Calculated properties

[DFT (PBE)] GeSiN₂O (space group Cm), -0.5% uniaxial strain parallel to [100]: electron effective mass m* = 0.45 m0
[DFT (PBEsol)] Ga₂InP₂Sb (space group P3m1), at the lattice parameters of InGa₂As₂Sb: ⟨d_NN⟩ = 2.526 Å, average distance from the P site to its 4 nearest neighbors = 2.517 Å
[PBE+U] Zn₂MnO₃ (space group Immm): maximum atom-resolved spin moment = 4.590 μ_B
[DFT (PBE)] ordered Hf₀.₇₅Ti₀.₂₅O₂ (space group P4̄m2), 12 GPa: calculated minimum vertical band gap = 2.368 eV
[HSEsol] lead hafnate (space group Pm3̄m), at the lattice parameters of PbRuO₃: calculated E_gap = 3.35 eV; vs experiment: unstrained PbHfO3 (perovskite, Pbam): band gap = 3.4 eV (optical measurement)
[DFT (PBEsol)] AgNO3 (space group R3c), +1% uniaxial strain along [0001]: unit-cell edge length a = 5.077 Å, unit cell dimension c = 17.12 Å, crystal density = 4.427 g/cm³, ⟨d_NN⟩ = 1.492 Å, minimum first-shell coordination distance d_min of N = 1.263 Å, distance from N to its farthest first-shell neighbor = 1.263 Å; vs experiment: unstrained AgNO3 (R3c): a = 5.16, c = 16.58 Å (diffraction structure determination); unstrained AgNO3 (orthorhombic, Pbca): density = 4352 kg/m³ (293 K)
[HSE06@PBE] LiNaI₆O₁₆ (space group P4̄): calculated minimum vertical band gap = 4.354 eV
[DFT (PBE)] BaSrTi2O6 (space group Fm-3m), +3% biaxial strain in the (001) plane: crystal density = 5.239 g/cm³, ⟨d_NN⟩ = 2.172 Å, minimum first-shell coordination distance d_min of O = 1.957 Å, distance from O to its farthest first-shell neighbor = 2.054 Å, strain perpendicular to the (001) plane = -1.843 %
[DFT (PBEsol)] fluorite-type cobalt disilicide (space group Fm3̄m): unit-cell edge length a = 5.327 Å, crystal density = 5.059 g/cm³, ⟨d_NN⟩ = 2.306 Å, minimum first-shell coordination distance d_min of Si = 2.306 Å, distance from Si to its farthest first-shell neighbor = 2.306 Å; vs experiment: a = 5.365 Å (diffraction), density = 4.9 g/cm³ (300 K)
[DFT (PBEsol)] Ge2SeTe (space group Cm), +1% biaxial strain in the (010) plane: calculated minimum vertical band gap = 0.451 eV
[rev-vdW-DF2] GaBNSb (space group Pmm2): cell volume per atom = 17.0 A^3/atom
[DFT (PBEsol)] Al₄GaInN₆ (space group Cm): minimum first-shell coordination distance d_min of Al = 1.859 Å, distance from Al to its farthest first-shell neighbor = 1.964 Å
[rev-vdW-DF2] NbTi₂N₃ (space group Immm): near-Fermi-level density of states (DOS, window half-width ≈ 0.2 eV) = 0.424 states/eV per atom
[DFT (PBE)] ZrBaSi₂O₇ (space group Imma): cell volume per atom = 11.1 A^3/atom
[GW (G₀W₀@PBE)] ordered Ge₀.₇₅Si₀.₂₅ (space group Pmn2₁), -0.75% uniaxial strain parallel to [001]: calculated E_gap = 0.62 eV
[DFT (PBE)] manganese silicon nitride (space group Pna2₁), sheared by +4.5% between the [100] and [001] axes: magnetization M = 0.00 μB per atom
[PET-MAD-S 1.6 (machine-learned potential)] TaW2Nb (space group Pmmm) (remark: without LO-TO splitting): top zone-centre optical mode = 216 cm-1
[DFT (r2SCAN)] Li₄Pt (space group Im3̄m): crystal density = 3.853 g/cm³, ⟨d_NN⟩ = 2.498 Å, unit-cell edge length a = 5.770 Å, average distance from the Li site to its 2 nearest neighbors = 2.498 Å
[DFT (PBE)] RuCoNi2Si8 (space group P2/m), at 7.5 GPa: unit-cell edge length a = 6.655 Å, b-axis lattice constant = 3.771 Å, unit cell dimension c = 6.663 Å, crystal density = 5.317 g/cm³, ⟨d_NN⟩ = 2.304 Å, minimum first-shell coordination distance d_min of Co = 2.265 Å
[CHGNet 0.3.0 (machine-learned potential)] CuGaS2 (space group P4/mmm), +1% uniaxial strain along [001] (remark: without LO-TO splitting): top zone-centre optical mode = 185 cm-1; vs experiment: unstrained CuGaS2 (chalcopyrite, I-42d): highest zone-centre phonon = 372 cm⁻¹ (Raman spectroscopy)
[SCAN] TaTiRu3Co3 (space group P4mm), -2% biaxial strain in the (001) plane: near-Fermi-level density of states (DOS, window half-width ≈ 0.2 eV) = 1.086 states/eV per atom
[DFT (r2SCAN)] Pb₂CO₃Br₂ (space group P4/mbm), 7.5 GPa: unit-cell edge length a = 8.019 Å, unit cell dimension c = 8.802 Å, crystal density = 7.442 g/cm³, ⟨d_NN⟩ = 1.987 Å, minimum first-shell coordination distance d_min of Br = 3.030 Å, distance from Br to its farthest first-shell neighbor = 3.859 Å; vs experiment: Pb2CO3Br2 (phase not stated) at ambient pressure: density = 6.55 g/cm³ (single crystal, 288 K, synthetic tetragonal crystals, specific gravity); Pb2CO3Br2 (phosgenite type, P4/mbm) at ambient pressure: a = 8.354, c = 9.074 Å
[SevenNet-l3i5 (machine-learned potential)] ZnCd₂SSe₂ (space group I4̄m2): cell volume per atom = 26.5 A^3/atom
[TPSS] AlMn₃C (space group Pm3̄m): near-Fermi-level density of states (DOS, window half-width ≈ 0.2 eV) = 1.024 states/eV per atom, spin polarization P close to the Fermi level = -44.87 %, maximum atom-resolved spin moment = 2.249 μ_B; vs experiment: ordered moment = 1.25 μB (perovskite type, for Mn)